Simulation summary

formula & space group & system & method & remark & result & expt. \\
\hline
Ge$_2$MnPdSr & F222 & - & PBEsol & - & volume per atom 19 Å³ per atom & - \\
spinel Mg$_2$O$_4$Si & - & ε$_{biax}$ = -1.2% in the (001) plane & MACE-MPA-0+D3(BJ) (machine-learned potential) & - & volume per atom 9 Å³ per atom & unstrained Mg2O4Si (Fd-3m): volume 9.36 Å³/atom (diffraction) \\
FHgRb & P4/nmm & lattice parameters set to CsHgF values & B3PW91 & - & computed minimum direct band gap 3.174 eV & - \\
HfMoS$_3$Te & P3m1 & - & rev-vdW-DF2 & - & volume per atom 21 Å³ per atom & - \\
Al$_3$In$_3$NP$_5$ & P3m1 & - & HISS & - & computed minimum direct band gap 0.657 eV; harmonic mean of the directional hole effective masses 0.332 m0 & - \\
WInO4 & Cmmm & - & vdW-DF-cx & - & density of electronic states g(E) within roughly 0.2 eV on either side of the Fermi level 0.215 states/eV per atom; Hill shear modulus 70.04 GPa; Young's modulus (Voigt–Reuss–Hill average) 187.0 GPa; Poisson's ratio from the Hill-averaged bulk and shear moduli 0.335; longitudinal sound speed in the polycrystalline material 5.884 km s⁻¹; v$_t$ (polycrystal) 2.930 km s⁻¹ & - \\
ISbTe & P2$_1$/m & - & r2SCAN+D4+SOC & - & volume per atom 38 Å³ per atom & ISbTe (C2/m): volume 34.63 Å³/atom (diffraction) \\
Ag$_4$Rh & I4/m & ε_[001] = +2.4%, uniaxial & HSE06 & - & volume per atom 17 Å³ per atom & - \\
CLiTl & F$\bar{4}$3m & - & WC & - & longitudinal sound speed in the polycrystalline material 4.258 km s⁻¹; v$_t$ (polycrystal) 2.566 km s⁻¹; θ$_D$ from elastic constants 349.9 K & - \\
Cl$_2$Tl$_2$Zn & I4/mmm & - & HSE06 & - & computed bandgap 2.9 eV & - \\
1T-HfS$_2$ & P$\bar{3}$m1 & - & rVV10 & without LO-TO splitting & highest phonon wavenumber at q = 0 (without LO–TO splitting) 321 cm-1 & highest zone-centre phonon 340.2 cm⁻¹ (1T, 300 K, Raman scattering) \\
BrCs$_2$F$_5$KMo & I4mm & - & CHGNet 0.3.0+D3(BJ) (machine-learned potential) & - & volume per atom 23 Å³ per atom & - \\
CoHfMoZr & P4mm & - & PBEsol & - & computed bandgap 0.0 eV & - \\
RhAl & P2/m & - & HSE06 & - & computed bandgap 0.0 eV & - \\
AgW$_5$ & Cmmm & - & HISS & - & density of electronic states g(E) within roughly 0.4 eV on either side of the Fermi level 0.511 states/eV per atom & - \\
GaNiSrZn & R3m & lattice parameters set to SrAgZnGa values & PBEsol & without LO-TO splitting & highest phonon wavenumber at q = 0 (without LO–TO splitting) 178 cm-1 & - \\